First-principles data

| Crystal | Space group | Case | Functional | Remark | Result | experiment |
|---|---|---|---|---|---|---|
| CsCl-type LuZn | - | - | PBEsol | - | density of states within about 0.2 eV of the Fermi level 0.844 states/eV per atom; mean Fermi velocity 4.003 10⁵ m/s; Drude plasma energy (mean over directions) 4.821 eV; resistivity times mean free path, ρλ (mean over directions) 10.27 10⁻¹⁶ Ω m² | - |
| BrIOSr2 | No. 46 | - | r²SCAN | - | mean distance from Br to its 10 nearest neighbours 3.588 Å | - |
| LaAuGe2 | R-3m | - | SG4 | doubtful | Drude plasma energy (mean over directions) 3.260 eV; Drude plasma energy (in the basal plane) 3.397 eV; Drude plasma energy (along c) 2.968 eV | - |
| S5TeV2W | No. 8 | constrained to the WMo2S5Te lattice | rVV10 | - | net moment 0.1 μB/atom | - |
| zinc blende cadmium telluride | No. 216 | uniaxial ε_[110] = +1.6%, ε_⊥ = 0 | LDA | without LO-TO splitting | top optical phonon 147 cm-1 | unstrained CdTe (F-43m): highest zone-centre phonon 141 cm⁻¹ (Raman scattering) |
| CuNi2Pt | No. 123 | - | r²SCAN | - | net moment 0.4 μB/atom | - |
| Al8N5P3 | No. 156 | - | PBEsol | - | density of states within about 0.4 eV of the Fermi level 0.082 states/eV per atom; shear modulus (Hill average) 55.46 GPa; Young's modulus (Hill average) 145.3 GPa; elastic constant C11 210.5 GPa; elastic constant C12 70.68 GPa; elastic constant C13 89.14 GPa | - |
| RhY3Zn2 | No. 123 | - | WC | - | energy of formation -0.5 eV/atom | - |
| ordered Hg0.75Zn0.25Te | No. 121 | - | GAM | - | elastic constant C44 18.23 GPa; Poisson's ratio (Hill average) 0.295; longitudinal speed of sound in a polycrystal 2.636 km/s; transverse speed of sound in a polycrystal 1.422 km/s; elastic Debye temperature 141.4 K | - |
| B19 AuTi martensite | - | +1.5% biaxial strain in (001), no Poisson relaxation | PET-OMat-S (machine-learned potential) | without LO-TO splitting | top optical phonon 180 cm-1 | - |
| 4H-ZnS | P63mc | +2% uniaxial strain along [11-20], other dimensions held | r²SCAN | - | static permittivity 9 | unstrained ZnS (β, F-43m): static permittivity 8.3 |
| ordered HgSe0.2Te0.8 | No. 119 | constrained to the Cd5SeTe4 lattice | PBEsol | - | computed band gap 0.0 eV | - |
| ordered Ba0.5Sr0.5AuSi2P3 | No. 6 | - | HISS | - | volume 23 Å³/atom | - |
| ordered In0.25Al0.75P0.5Sb0.5 | No. 8 | ε_biax = +1% in the (001) plane | GW (G₀W₀@r²SCAN) | - | computed band gap 1.7 eV | - |
| Pt3Si2 | No. 164 | constrained to the Ir3Si2 lattice | r²SCAN | - | mean distance to the nearest neighbour 2.413 Å; mean distance from the Pt site to its first shell of neighbours 2.686 Å | - |
| L12 MnPd3 | Pm-3m | - | HSE06 | - | density of states within about 0.2 eV of the Fermi level 0.546 states/eV per atom; spin polarisation near the Fermi level -60.41 %; largest spin moment on one atom 4.469 μB | MnPd3 (tetragonal, I4/mmm): ordered moment 4.1 μB (for Mn, 77 K) |